Computed values

When Ta₅NbN₆ (Pm) is calculated with r2SCAN, the cell parameter a is 5.204 Å, the b-axis lattice constant is 2.912 Å and the c-axis length is 9.014 Å. When BeSiP₂ (R3m) is calculated with PBEsol, the cell parameter a is 3.605 Å and the c-axis length is 17.55 Å. We ran PBE+D3(BJ) on VS₂ (P6₃/mmc) and found that its cell parameter a is 3.136 Å and its c-axis length is 11.57 Å. We ran PBE+D3(BJ) on SnCuO₂ (P4mm) and found that its cell parameter a is 3.847 Å, its c-axis length is 4.134 Å, its calculated density is 5.816 g/cc, its mean distance to the closest neighbouring atom is 2.032 Å and its mean layer spacing is 4.133 Å. When NaCl-type CsF is calculated with PBE, the cell parameter a is 6.108 Å. Measurements on CsF (Fm-3m) find a = 6.02 Å (NaCl structure, 293 K). We ran PBE on In₂MnFeO₆ (P6̄m2) and found that its cell parameter a is 3.392 Å and its c-axis length is 12.19 Å. We ran PBEsol on TiVO₄ (Cmmm) and found that its cell parameter a is 6.441 Å, its b-axis lattice constant is 6.502 Å, its c-axis length is 2.877 Å, its calculated density is 4.488 g/cc, its mean distance to the closest neighbouring atom is 1.920 Å and its shortest nearest-neighbor distance is 1.911 Å. We ran PBE on B incorporated on the C sublattice (BC) in Ti₂NbCN₂ (P3m1) (1 in every 4 substituted) and found that its cell parameter a is 3.074 Å, its c-axis length is 7.529 Å, its ⟨d⟩ from the doped site to its 6 NNs is 2.195 Å and its ΔV/V (per-atom volumes) is 0.837 %. We ran PBE on α-Cs3Sb2Cl9 (P321) and found that its cell parameter a is 7.823 Å and its c-axis length is 9.493 Å. In experiments on it, a = 7.633, c = 9.345 Å (diffraction). We ran PBEsol on Ga incorporated on the Cd sublattice (GaCd) (site 2 of 2) in Cd₂HgTe₃ (P3m1) (doped with 12.5% gallium) and found that its cell parameter a is 4.611 Å, its c-axis length is 11.18 Å, its ⟨d⟩ from the doped site to its 4 NNs is 2.741 Å and its ΔV/V (per-atom volumes) is -0.114 %. When Na3Sb (Cmcm) (under -1.2% of biaxial strain in the (11-20) plane) is calculated with PBEsol, the cell parameter a is 5.333 Å, the b-axis lattice constant is 9.077 Å and the c-axis length is 9.317 Å. When B20 MnSi (P2₁3) is calculated with PBE, the cell parameter a is 4.518 Å, the calculated density is 5.981 g/cc, the mean distance to the closest neighbouring atom is 2.279 Å and the shortest nearest-neighbor distance is 2.279 Å. Measurements on it find a = 4.557 Å (cubic) and a density of 5.9 g/cm³ (given as specific gravity). We ran PBEsol on PdNiGe₂ (Pmn2₁) and found that its cell parameter a is 3.518 Å, its b-axis lattice constant is 5.537 Å, its c-axis length is 5.979 Å, its calculated density is 8.850 g/cc, its mean distance to the closest neighbouring atom is 2.406 Å and its shortest nearest-neighbor distance is 2.398 Å. We ran PBEsol on NiAs (Cm) and found that its cell parameter a is 6.186 Å, its b-axis lattice constant is 10.82 Å and its c-axis length is 4.965 Å. When F incorporated on the O sublattice (FO) in CuBiOTe (P4/nmm) (1 in every 8 substituted) is calculated with PBE, the cell parameter a is 4.068 Å, the c-axis length is 9.750 Å, the ⟨d⟩ from the doped site to its 4 NNs is 2.529 Å and the ΔV/V (per-atom volumes) is 0.555 %. We ran PBEsol on ordered Si₀.₅Ge₀.₅ (Pmma) (-1.2% biaxial strain in the (100) plane ({110} of the parent cubic lattice)) and found that its cell parameter a is 3.950 Å, its b-axis lattice constant is 3.888 Å and its c-axis length is 5.485 Å. We ran PBE on O incorporated on the C sublattice (OC) in HfMoC (P3m1) (1 in every 9 substituted) and found that its cell parameter a is 3.144 Å, its c-axis length is 4.972 Å, its ⟨d⟩ from the doped site to its 6 NNs is 2.253 Å and its ΔV/V (per-atom volumes) is -0.033 %. When MgCdZn₄O₆ (R3) is calculated with LDA, the cell parameter a is 5.655 Å and the c-axis length is 15.68 Å. We ran PBE+D3(BJ) on ordered TaW₀.₅Mo₀.₅S₄ (Pmm2) and found that its cell parameter a is 3.226 Å, its b-axis lattice constant is 12.02 Å and its c-axis length is 5.592 Å. We ran PBEsol on Ta incorporated on the Nb sublattice (TaNb) in NbMoB₄ (P6/mmm) (1 in every 4 substituted) and found that its cell parameter a is 3.076 Å, its c-axis length is 6.473 Å, its ⟨d⟩ from the doped site to its 12 NNs is 2.411 Å and its ΔV/V (per-atom volumes) is 0.001 %. We ran r2SCAN on Ag₂PdO₂ (Immm) and found that its cell parameter a is 3.014 Å, its b-axis lattice constant is 4.556 Å, its c-axis length is 9.935 Å, its calculated density is 8.621 g/cc, its mean distance to the closest neighbouring atom is 2.140 Å and its shortest nearest-neighbor distance is 2.047 Å. In experiments on it, a = 3.008 Å (X-ray powder diffraction, on the paper's own axes). We ran PBE on Ta incorporated on the W sublattice (TaW) in alpha-WO₃ (P4/nmm) (1 in every 8 substituted) and found that its cell parameter a is 5.396 Å, its c-axis length is 3.970 Å, its ⟨d⟩ from the doped site to its 5 NNs is 1.948 Å and its ΔV/V (per-atom volumes) is 0.771 %. We ran PBEsol on N incorporated on the O sublattice (NO) (next to 2 Sc) in ScPb₂NbO₆ (Amm2) (doped with 16.7% nitrogen) and found that its cell parameter a is 8.014 Å, its b-axis lattice constant is 5.822 Å, its c-axis length is 5.975 Å, its ⟨d⟩ from the doped site to its 2 NNs is 2.137 Å and its ΔV/V (per-atom volumes) is 1.534 %. When GeC (P3m1) is calculated with PBEsol, the cell parameter a is 3.224 Å and the c-axis length is 13.20 Å.